GGA-PBE predicts that SiGeO₄ in P2₁/c (under biaxial strain of +0.75% in the (001) plane) has a harmonic average of the effective mass of holes over crystal directions of 1.356 m_e, a strain-induced change in total energy of 1.153 meV per atom and an average of the two in-plane principal stresses (tension taken as positive) of 3.099 GPa.
GGA-PBEsol predicts that Ba₂Zr₂Ge₃O₁₂ in R3̄ has a mass per unit volume of 6.258 g/cm³, a mean NN distance of 1.972 angstrom, an a of 5.339 angstrom, a unit cell dimension c of 27.96 angstrom and a mean first-shell distance ⟨R⟩ for the Ge site of 1.882 angstrom.
GGA-PBEsol gives TiNbAl₆ in C2/m (under biaxial strain of -2.4% in the (100) plane) a longest Al–neighbour distance in the first coordination sphere of 2.883 angstrom and an out-of-plane strain ε⊥ for the (100) orientation of 0.912 %.
EAM (force field) predicts that Fe2Pt2PdNi3 in Pmm2 (-3% uniaxial strain along [001]) has a strain-induced change in total energy of 2.609 meV per atom and a uniaxial stress σ (positive in tension) of -2.094 GPa.
PBE+D3(BJ) gives MoSSe in Cm (-3.6% biaxial strain in the (100) plane) a longest Mo–neighbour distance in the first coordination sphere of 2.511 angstrom and an out-of-plane strain ε⊥ for the (100) orientation of 1.462 %.
GGA-PBEsol gives Ba2PbGeF12 in C2/m (-4.5% uniaxial strain along [010], other dimensions held) a computed Eg^dir of 3.287 eV.
GGA-PBE gives cubic Pb₂MgWO₆ (with the lattice vectors of Ba₂MgWO₆) a computed band gap of 2.46 eV.
GGA-PBEsol gives beta-GaN (+1.5% strain applied along the [111] axis) a computed Eg^dir of 1.392 eV. Experiment gives unstrained GaN (zincblende, F-43m) a band gap of 3.3 eV (0 K).
HSEsol gives W₂TeO₉ in Imma (ordering with Imma symmetry, 67% of pairs unlike) a computed band gap of 2.78 eV.
PBE0@PBE gives In₂PAs in P4̄m2 a computed Eg^dir of 1.410 eV.
GGA-PBEsol predicts that NaCl-type CeO (under biaxial strain of -1% in the (111) plane) (remark: without LO-TO splitting) has a highest-frequency Γ mode without LO–TO splitting of 385 cm⁻¹.
GGA-PBEsol predicts that ScGaN₂ in P4̄m2 has a computed Eg^dir of 2.582 eV.
optB86b-vdW gives Si a shear modulus (VRH average) of 61.99 GPa, an aggregate Young's modulus Y (VRH) of 151.6 GPa, a stiffness matrix element C11 of 154.0 GPa, a stiffness matrix element C12 of 59.65 GPa and a stiffness matrix element C44 of 74.45 GPa. In experiments on Si (Fd-3m), the shear modulus is 64 GPa (300 K), the Young's modulus is 160 GPa (298 K), the C11 is 165.64 GPa (diamond, single crystal), the C12 is 63.9 GPa (diamond, 300 K) and the C44 is 79.2 GPa (293 K).
SevenNet-l3i5 (machine-learned potential) predicts that Li₄RuIrO₆ in C2 has a V/N of 9.3 Å^3/atom.
HSE gives Ba₂TiMnO₆ in P4/mmm (with the lattice vectors of Ba₂ZrMnO₆) a computed band gap of 0.00 eV.
GGA-PBEsol predicts that mullite-type Bi₂Al₄O₉ (under biaxial strain of -2.25% in the (001) plane) has a V/N of 11.6 Å^3/atom. Experiment gives unstrained Bi2Al4O9 (Pbam) a volume of 11.91 Å³/atom (diffraction).